Calculations on tetragonal zirconium cobalt phosphide ZrCo₂P₂ [I4/mmm] with MACE-MPA-0 (machine-learned potential) yield a ΔE_f of -0.91 eV per atom. Calculations on tetragonal BaSr₄Y₄ intermetallic [I4/mmm] (cell parameters taken from BaSr₄Ca₄) with GGA-PBEsol yield a mean nearest-neighbour (NN) spacing of 3.951 angstrom and a mean Y-site bond distance (CN = 12) of 4.039 angstrom. With WC, we obtain for monoclinic RhCo₂Ni₈ intermetallic [C2/m] (under biaxial strain of -2.4% in the (010) plane) an electronic density of states near the Fermi level (within about 0.4 eV) of 1.333 states/eV per atom, an electron spin polarization in an energy window around E_F of -50.34 % and a largest atomic spin magnetic moment of 1.745 Bohr magnetons. Calculations on Fe6IrSi [R-3m] with r²SCAN yield a bulk modulus of 179 GPa. With r²SCAN, we obtain for triclinic Al₂SSeTe [P1] (P1 atomic arrangement with 52% mixed pairs) a mean atomic volume of 26.7 Å^3/atom. With GGA-PBEsol, we obtain for monoclinic Ag₃Rh₃Ir₆Al₄ intermetallic [Cm] a ΔE_f of -0.17 eV per atom. With SG4, we obtain for rhombohedral magnesium palladium gallium oxide Mg₂PdGaO₆ [R3] an electronic density of states near the Fermi level (within about 0.2 eV) of 0.582 states/eV per atom. Experimentally, PbSe (Fm-3m) has an electron mass of 0.3 m_e (average weighted mass). With rev-vdW-DF2, we obtain for PbSe [Cmcm] an electron band mass of 0.12 m_e. With r²SCAN, we obtain for tetragonal barium cadmium nitride Ba₂CdN₂ [I4/mmm] (-0.5% uniaxial deformation along [110]) a strain energy of 0.196 meV atom⁻¹ and a σ_uniaxial (tensile > 0) of -0.390 GPa. Calculations on scheelite-type LuVO4 [I41/a] (+1% uniaxial strain along [110]) with GGA-PBEsol yield a median energy of optical excitations of 6.566 eV, a strain energy of 0.500 meV atom⁻¹ and a σ_uniaxial (tensile > 0) of 1.551 GPa. With DFT-LDA, we obtain for monoclinic Ga₂AgS₃Cl [Cm] an electron band mass of 0.22 m_e. Calculations on monoclinic Ru₃Ni₂Al₅ intermetallic [P2/m] with r²SCAN yield a minimum first-shell coordination distance d_min of Ni of 2.511 angstrom and a maximum first-shell bond length around nickel of 3.022 angstrom. Calculations on monoclinic Ca₃La₆BC₂Pb₃ [C2/m] with GGA-PBEsol yield a ΔE_f of -0.35 eV per atom. With LDA (VWN), we obtain for trigonal iridium gallium germanide Ir₂Ga₂Ge [P-3m1] an electronic density of states near the Fermi level (within about 0.2 eV) of 0.358 states/eV per atom. Calculations on Ca3Ni8In [R3m] (at 15 GPa) with r²SCAN yield a dilatation ΔV/V of -9.903 %. With r²SCAN, we obtain for orthorhombic RuNiCu intermetallic [Imm2] (pressurized to 5 GPa) a mean atomic volume of 11.7 Å^3/atom. With TPSS, we obtain for calcite-type indium borate a hole eff. mass (directional harmonic avg.) of 1.563 m_e. With PET-OMat-S (machine-learned potential), we obtain for Ti6Co5Ir [Immm] (-2% uniaxial strain along [010]) a mean atomic volume of 13.6 Å^3/atom. Calculations on rhombohedral gallium cobalt fluoride GaCoF₆ [R-3] with PET-OMat-S (machine-learned potential) yield a modulus of rigidity (Hill average) of 34.20 GPa, an E_VRH of 76.43 GPa, an elastic constant C11 of 69.65 GPa, an elastic constant C12 of -13.04 GPa, an elastic constant C13 of 31.71 GPa and an elastic constant C33 of 106.0 GPa. With GGA-PBEsol, we obtain for cubic vanadium aluminum nitride V₇AlN₂ [Fm-3m] a theoretical VBM–CBM gap of 0.00 eV. With HSE, we obtain for tetragonal FeNiCu₂ intermetallic [I-4m2] a net spin moment of 1.02 μB/atom. In experiments on unstrained SiO2 (P42/mnm), the optical gap is 8.75 eV (single crystal, 290 K, optical absorption threshold). With HSE, we obtain for alpha-quartz silica [P3₂21] (+1.2% shear deformation between [11-20] and [0001]) a theoretical lowest direct band-gap energy E_dir of 8.018 eV, a median energy of optical excitations of 15.88 eV, a strain energy of 0.293 meV atom⁻¹ and a shearing stress of 0.650 GPa. Calculations on tetragonal calcium lanthanum manganese germanide CaLaMn₄Ge₄ [P4/mmm] with HSE03 yield an electronic density of states near the Fermi level (within about 0.2 eV) of 0.263 states/eV per atom, an electron spin polarization in an energy window around E_F of -22.88 % and a largest atomic spin magnetic moment of 4.267 Bohr magnetons. With r²SCAN, we obtain for In5AlN3As3 [P3m1] a lattice parameter a of 3.812 angstrom, a cell parameter along the c axis of 19.58 angstrom, a volumetric mass density of 5.848 g/cc and a mean nearest-neighbour (NN) spacing of 2.277 angstrom.